Crystal  Space group  System  Theory  Remark  Result  observed
lithium bismuth antimonide (Li9BiSb2)  Immm  (001) face, slab thickness = 20.8 Å  WC  -  E_vac − E_CBM 2.98 eV  -
Mg4Rh7As6  Im-3m  Cu substituting for Mg, 1 in 8  optB88-vdW  -  density of states within about 0.4 eV of the Fermi energy 0.361 states/eV per atom  -
TaSn2S3Te2Se  Cm  -  r²SCAN+D3(BJ)  -  mean atomic volume 26.5 Å³/atom  -
TlCdF2Cl  P4mm  neutral Cd vacancy, calculated in a cell of 30 atoms  r²SCAN+rVV10  -  mean radial shift ⟨Δr⟩ of the defect's first neighbours (negative if inward) 0.136 Å; largest host-atom relaxation distance 1.148 Å  -
rubidium copper fluoride (Rb2CuF5)  P4/mmm  neutral interstitial Cu, calculated in a cell of 32 atoms  HSE06  -  calculated occupied-unoccupied gap 2.622 eV; cell spin magnetic moment 1 μB; largest on-site spin moment 1.277 μB  -
V-Rh compound VRh3  P63/mmc  (0001) face, slab thickness = 12.8 Å  OFR2  -  density of states within about 0.2 eV of the Fermi energy 1.050 states/eV per atom  -
ordered CaAl1.5Ga2.5  C222  -  HISS  doubtful: it includes the strain energy of another functional's geometry  ΔH_mix relative to CaAl4 (I4/mmm) and CaGa4 (I4/mmm) -56.68 meV/atom  -
rutile TiO2  P42/mnm  -  PBEsol  -  mean atomic volume 10.4 Å³/atom  volume 10.39 Å³/atom (diffraction)
scandium bismuth sulfide (Sc2BiS)  R-3m  -  LDA  -  density of states within about 0.2 eV of the Fermi energy 0.548 states/eV per atom; ⟨vF⟩ 4.202 10⁵ m/s  -
La-Ti-Pd compound La3TiPd12  P4/mmm  neutral Pd vacancy (site 5 of 5), calculated in a cell of 32 atoms  r²SCAN+D3(BJ)-ATM+SOC  -  density of states within about 0.4 eV of the Fermi energy 0.271 states/eV per atom  -
Y4HfN5  I4/m  S substituting for N (next to 2 Hf and 4 Y), 1 in 15  BEEF-vdW  -  ΔE_sub 0.70 eV  -
Hf4SbAs2P  P-6m2  Sn replacing Sb, substitution level 1/4  PET-OMAD-S (machine-learned potential)  -  ΔE_sub 0.51 eV  -
Hf-Nb-Ag compound Hf2NbAg  P4/mmm  neutral Nb vacancy, 32-atom supercell, elemental reference states  HSE06  doubtful: it includes the strain energy of another functional's geometry  defect formation enthalpy ΔHf 2.02 eV  -
Sb3Se4  R-3m  neutral Se vacancy (3-fold site), 49-atom simulation cell, Se-rich chemical potentials  rev-vdW-DF2  doubtful: it includes the strain energy of another functional's geometry  defect formation enthalpy ΔHf 1.06 eV  -
Fe-Pt-Pd-Ni compound Fe3PtPdNi11  Pmm2  Co replacing Fe (site 1 of 3), substitution level 1/6  r2SCAN  -  length of lattice vector a 3.579 Å; b lattice parameter 7.116 Å; unit-cell parameter c 7.164 Å; mean distance between the dopant and its 12 nearest neighbours 2.531 Å; relative change in volume per atom -0.225 %  -
Ba-Ag-Cu compound Ba4Ag3Cu  Pmm2  neutral Ba vacancy (next to 7 Ag), calculated in a cell of 32 atoms  PBEsol  -  density of states within about 0.4 eV of the Fermi energy 0.732 states/eV per atom  -